Simulation summary

## ordered Sn$_{0.25}$Ge$_{0.75}$Se$_{0.5}$S$_{0.5}$ in Pm, -1.5% biaxial strain in the (001) plane
rev-vdW-DF2 results
lattice constant a: 4.271 Å
lattice constant b: 3.814 Å
lattice constant c: 11.10 Å
density: 5.130 g/cm³
mean distance to the nearest neighbour: 2.504 Å
shortest distance from Se to its first shell of neighbours: 2.587 Å

## rhombohedral BiFeO3 in R3c
GGA-PBEsol results
lattice constant a: 5.544 Å
lattice constant c: 13.66 Å
density: 8.573 g/cm³
mean distance to the nearest neighbour: 2.011 Å
measured: a = 5.579, c = 13.869 Å (298 K, diffraction), density = 8.37 g/cm³

## Fe2Co4InAl in R-3m
GGA-PBE results
lattice constant a: 4.116 Å
lattice constant c: 20.38 Å
density: 8.149 g/cm³
mean distance to the nearest neighbour: 2.439 Å

## InVSe4 in P2/m
PBE+D3(BJ) results
lattice constant a: 5.626 Å
lattice constant b: 3.489 Å
lattice constant c: 6.750 Å
density: 6.046 g/cm³
mean distance to the nearest neighbour: 2.527 Å
β of the conventional cell: 93.41 °

## wurtzite gallium mononitride in P6$_3$mc, at 8 GPa
GGA-PBEsol results
lattice constant a: 3.140 Å
lattice constant c: 5.117 Å
density: 6.363 g/cm³
mean distance to the nearest neighbour: 1.920 Å
shortest distance from Ga to its first shell of neighbours: 1.920 Å
longest distance from Ga to its first shell of neighbours: 1.926 Å
measured: GaN (wurtzite, P63mc): a = 3.189, c = 5.186 Å (single crystal, 5e+19 carriers per cm³, 298 K, high-pressure grown platelets); GaN (wurtzite, P63mc) at ambient pressure: density = 6.1 g/cm³ (300 K)

## Sn$_6$S$_5$Se in Amm2
rev-vdW-DF2 results
lattice constant a: 12.40 Å
lattice constant b: 4.114 Å
lattice constant c: 11.57 Å
density: 5.350 g/cm³
mean distance to the nearest neighbour: 2.628 Å
shortest distance from Sn to its first shell of neighbours: 2.604 Å

## HgFeBO4 in Ccc2
PBE+U results
lattice constant a: 8.861 Å
lattice constant b: 14.84 Å
lattice constant c: 6.287 Å

## WSiC$_2$ in P3m1, +0.75% biaxial strain in the (0001) plane
GGA-PBEsol results
lattice constant a: 3.112 Å
lattice constant c: 22.08 Å
density: 8.463 g/cm³
mean distance to the nearest neighbour: 1.935 Å
shortest distance from W to its first shell of neighbours: 1.967 Å
longest distance from W to its first shell of neighbours: 2.109 Å

## AlV$_3$O$_6$ in R3, +2.4% uniaxial strain along [0001]
GGA-PBE results
lattice constant a: 4.934 Å
lattice constant c: 14.14 Å
density: 4.609 g/cm³
mean distance to the nearest neighbour: 1.941 Å
shortest distance from Al to its first shell of neighbours: 1.879 Å
longest distance from Al to its first shell of neighbours: 2.015 Å

## SrMn$_3$Ni$_4$O$_{12}$ in Im$\bar{3}$
PBE+U results
lattice constant a: 7.413 Å

## YZrS$_2$ in R$\bar{3}$m, at 6 GPa
GGA-PBE results
lattice constant a: 3.744 Å
lattice constant c: 18.25 Å
density: 5.493 g/cm³
mean distance to the nearest neighbour: 2.625 Å
shortest distance from Y to its first shell of neighbours: 2.681 Å
longest distance from Y to its first shell of neighbours: 2.681 Å

## TiSn$_2$Si$_3$O$_{12}$ in P2
GGA-PBEsol results
lattice constant a: 5.740 Å
lattice constant b: 5.108 Å
lattice constant c: 9.274 Å
density: 3.430 g/cm³
mean distance to the nearest neighbour: 1.691 Å
β of the conventional cell: 91.44 °

## ordered Cs$_{0.5}$Rb$_{0.5}$SnI$_3$ in P4/mmm, at 2 GPa
GGA-PBEsol results
lattice constant a: 5.965 Å
lattice constant c: 11.92 Å
density: 4.768 g/cm³
mean distance to the nearest neighbour: 3.224 Å
mean distance from the Sn site to its 6 nearest neighbours: 2.981 Å

## MgCdSSe in Pmm2, -1% biaxial strain in the (001) plane
GGA-PBEsol results
lattice constant a: 4.122 Å
lattice constant b: 4.129 Å
lattice constant c: 5.911 Å
density: 4.090 g/cm³
mean distance to the nearest neighbour: 2.500 Å
shortest distance from Se to its first shell of neighbours: 2.554 Å

## ordered Ga$_{1.5}$Al$_{0.5}$O$_3$ in Cm, -3% biaxial strain in the (001) plane
GGA-PBEsol results
lattice constant a: 11.79 Å
lattice constant b: 2.917 Å
lattice constant c: 5.900 Å
density: 5.600 g/cm³
mean distance to the nearest neighbour: 1.845 Å
shortest distance from O to its first shell of neighbours: 1.821 Å

## WMo in Cmme
GGA-PBEsol results
lattice constant a: 3.139 Å
lattice constant b: 4.445 Å
lattice constant c: 8.895 Å
density: 14.97 g/cm³
mean distance to the nearest neighbour: 2.716 Å
shortest distance from W to its first shell of neighbours: 2.721 Å

## Pt3NiSi4 in Cmc21
GGA-PBEsol results
lattice constant a: 7.054 Å
lattice constant b: 11.74 Å
lattice constant c: 5.477 Å
density: 11.07 g/cm³
mean distance to the nearest neighbour: 2.365 Å
shortest distance from Ni to its first shell of neighbours: 2.342 Å

## CdTeMoO$_6$ in P$\bar{4}$2$_1$m, -3% biaxial strain in the (001) plane
rev-vdW-DF2 results
lattice constant a: 5.142 Å
lattice constant c: 9.266 Å
density: 5.856 g/cm³
mean distance to the nearest neighbour: 1.877 Å
shortest distance from Mo to its first shell of neighbours: 1.732 Å
longest distance from Mo to its first shell of neighbours: 1.850 Å
measured: unstrained CdTeMoO6 (tetragonal, P-421m): density = 5.682 g/cm³ (X-ray density from lattice parameters); unstrained CdTeMoO6 (P-421m): a = 5.284, c = 9.059 Å (powder X-ray diffraction)

## Na$_2$Li$_6$CrO$_6$ in P6$_3$cm
PBE+U results
lattice constant a: 6.014 Å
lattice constant c: 10.52 Å

## BaSb$_2$ in P2$_1$/m, +1.5% biaxial strain in the (001) plane
r²SCAN results
lattice constant a: 5.296 Å
lattice constant b: 4.477 Å
lattice constant c: 9.461 Å
density: 5.751 g/cm³
mean distance to the nearest neighbour: 3.133 Å
shortest distance from Sb to its first shell of neighbours: 2.913 Å

## Hf$_2$WMo$_2$C$_5$ in R$\bar{3}$m, -3% biaxial strain in the (0001) plane
GGA-PBEsol results
lattice constant a: 3.057 Å
lattice constant c: 39.35 Å
density: 12.40 g/cm³
mean distance to the nearest neighbour: 2.177 Å
shortest distance from C to its first shell of neighbours: 2.147 Å
longest distance from C to its first shell of neighbours: 2.252 Å

## ordered Sn$_{0.25}$Ge$_{0.25}$Si$_{0.5}$O$_2$ in P1, -2.4% biaxial strain in the (001) plane
GGA-PBEsol results
lattice constant a: 4.916 Å
lattice constant b: 4.920 Å
lattice constant c: 7.347 Å
density: 3.509 g/cm³
mean distance to the nearest neighbour: 1.685 Å
shortest distance from O to its first shell of neighbours: 1.620 Å

## ordered In$_{0.4}$Ga$_{0.4}$Al$_{0.2}$P in R3m
GGA-PBE results
lattice constant a: 4.023 Å
lattice constant c: 49.42 Å
density: 3.963 g/cm³
mean distance to the nearest neighbour: 2.419 Å
shortest distance from Ga to its first shell of neighbours: 2.377 Å
longest distance from Ga to its first shell of neighbours: 2.442 Å

## LiPO$_2$H$_2$ in C2/m
PBE+D3(BJ) results
lattice constant a: 9.440 Å
lattice constant b: 5.250 Å
lattice constant c: 6.189 Å
density: 1.659 g/cm³
mean distance to the nearest neighbour: 1.536 Å
β of the conventional cell: 110.1 °
measured: a = 9.356, b = 5.311, c = 6.543 Å (293 K, on the paper's own axes)

## TlLuS$_2$ in R$\bar{3}$m, -1% uniaxial strain along [0001]
GGA-PBEsol results
lattice constant a: 3.882 Å
lattice constant c: 21.94 Å
density: 7.715 g/cm³
mean distance to the nearest neighbour: 2.789 Å
shortest distance from Lu to its first shell of neighbours: 2.671 Å
longest distance from Lu to its first shell of neighbours: 2.671 Å
measured: unstrained TlLuS2 (alpha-NaFeO2 type, R-3m): a = 3.98, c = 22.59 Å

## ordered CdS$_{0.25}$Se$_{0.5}$Te$_{0.25}$ in P3m1
r²SCAN results
lattice constant a: 4.371 Å
lattice constant c: 14.27 Å
density: 5.395 g/cm³
mean distance to the nearest neighbour: 2.643 Å
shortest distance from Se to its first shell of neighbours: 2.664 Å
longest distance from Se to its first shell of neighbours: 2.668 Å

## Sc$_4$In$_2$AlN$_7$ in R3m, -1.5% uniaxial strain along [0001]
GGA-PBE results
lattice constant a: 3.212 Å
lattice constant c: 53.70 Å
density: 5.548 g/cm³
mean distance to the nearest neighbour: 2.230 Å
shortest distance from Al to its first shell of neighbours: 2.146 Å
longest distance from Al to its first shell of neighbours: 2.164 Å

## Pb$_2$TiSnO$_6$ in Amm2
GGA-PBEsol results
lattice constant a: 3.995 Å
lattice constant b: 7.966 Å
lattice constant c: 8.236 Å
density: 8.578 g/cm³

## Rb$_3$V$_3$O$_8$ in P$\bar{3}$m1
PBE+U results
lattice constant a: 5.834 Å
lattice constant c: 7.938 Å

## Cu3Ag3Sn2 in Pmm2, -1% biaxial strain in the (001) plane
GGA-PBEsol results
lattice constant a: 4.430 Å
lattice constant b: 5.751 Å
lattice constant c: 5.037 Å
density: 9.727 g/cm³
mean distance to the nearest neighbour: 2.738 Å
shortest distance from Ag to its first shell of neighbours: 2.737 Å

## Sc3InN4 in Cmmm, +1% uniaxial strain along [001]
GGA-PBE results
lattice constant a: 6.409 Å
lattice constant b: 9.130 Å
lattice constant c: 3.263 Å
density: 5.318 g/cm³
mean distance to the nearest neighbour: 2.256 Å
shortest distance from In to its first shell of neighbours: 2.326 Å

## HfTaSi in Amm2, -3% uniaxial strain along [010]
GGA-PBE results
lattice constant a: 4.512 Å
lattice constant b: 3.420 Å
lattice constant c: 13.56 Å
density: 12.30 g/cm³
mean distance to the nearest neighbour: 2.763 Å
shortest distance from Ta to its first shell of neighbours: 2.681 Å